Computed values

optB86b-vdW gives calcium tantalum oxynitride [#26] a volume per atom of 12.3 Å³ per atom.
rVV10 predicts that NaLiHSiB3O8 [P21/c] has an E_f of -2.44 eV/atom.
optB86b-vdW predicts that andradite garnet Fe2Ca3Si3O12 has a spin magnetic moment of Fe of 3.84 Bohr magnetons.
revPBE gives cubic cesium silver bismuth chloride an E_f of -1.32 eV/atom.
DFT-r2SCAN predicts that A15 V3Si [Pm-3n] has a volume per atom of 12.8 Å³ per atom. Experiment gives it a volume of 13.24 Å³/atom (diffraction).
r2SCAN+D4 gives InHg7S6Cl5 [#2] a length of lattice vector a of 7.438 Å, a unit cell dimension b of 10.490 Å, a c of 13.809 Å, an α of 109.07 degrees, a β of 105.23 degrees and a γ of 93.64 degrees.
DFT-r2SCAN predicts that In2Li2GeS6 [#9] has a cohesive energy per atom of 3.62 eV/atom.
PBE+D3 predicts that cerium monosulfide [#225] has an E_f of -2.11 eV/atom. When CeS (Fm-3m) is measured, the formation enthalpy is -459.4 kJ/mol, or -2.381 eV/atom (298 K).
PET-OMATPES (a learned potential that was trained on r2SCAN), at its own relaxed structure and not DFT's predicts that γ-InSe [R3m] has an E_f of -0.68 eV/atom. Experiment gives it a formation enthalpy of -118 kJ/mol (at 298 K).
vdW-DF3-opt2 predicts that 2H-molybdenum diselenide has a theoretical bandgap energy of 0.78 eV. Experimentally, it has a band gap of 1.1 eV (2H, indirect, bulk).
optB88-vdW predicts that tetragonal barium tungstate has a K_0 of 64 GPa. In experiments on it, the bulk modulus is 52 GPa (scheelite, 300 K, powder x-ray diffraction under pressure).
DFT (LDA) gives tetragonal Pb2CsBr5 [#140] a volume per atom of 31.0 Å³ per atom.
r2SCAN+rVV10 gives Cd4As2I3 [Pa-3] a cohesive energy per atom of 2.20 eV/atom.
vdW-DF3-opt2 gives CsCl-type cesium auride [#221] an E_f of -0.36 eV/atom.
MS2 predicts that xenotime yttrium phosphate has a length of lattice vector a of 6.905 Å and a c of 6.012 Å. When YPO4 (I41/amd) is measured, a = 6.885, c = 5.982 Å.
DD-r2SCANH with spin-orbit coupling gives orthorhombic Ba2SiO4 [Pnma] (on the r2SCAN structure) a theoretical bandgap energy of 7.96 eV.
RPBE predicts that CsCl-type cesium iodide [#221] (remark: without LO-TO splitting) has a maximum zone-center phonon frequency (no LO-TO splitting) of 31 cm-1. Measurements on it find a highest zone-centre phonon of 63.71 cm⁻¹ (measured phonon dispersion).
an optimally tuned hybrid with spin-orbit coupling gives tetragonal thallium indium diselenide [#140] (at the r2SCAN+rVV10 geometry) a theoretical direct band gap of 1.06 eV. Measurements on it find a smallest direct gap of 1.36 eV (TlSe type, single crystal, forbidden direct transition fit, optical absorption).
RPBE predicts that geikielite (MgTiO3) [R-3] (remark: of the electrons alone, at long wavelengths) has a refractive index of 2.16 and a linear birefringence of 0.300. As measured, it has a refractive index of 2.19 (geikielite (hexagonal), mean index).
rVV10 gives orthorhombic perovskite samarium orthoferrite (remark: 4f levels left out) a theoretical bandgap energy of 0.49 eV. As measured, SmFeO3 (Pnma) has an optical gap of 2.06 eV.
BLYP predicts that pyrite-type manganese diselenide [#205] has a spin magnetic moment of Mn of 4.13 Bohr magnetons. In the lab, it shows an ordered moment of 5 μB (cubic, for Mn, 4.2 K).
DFT-HSE06 gives C16 NiZr2 [#140] a length of lattice vector a of 6.413 Å and a c of 5.353 Å. Measurements on it find a = 6.509, c = 5.259 Å (303 K, powder XRD).
vdW-DF2 gives Ag [Fm-3m] a length of lattice vector a of 4.323 Å. Experimentally, it has a = 4.086 Å (fcc, 298 K).
HSEsol predicts that Sc2CdS4 [#227] has an E_f of -1.80 eV/atom.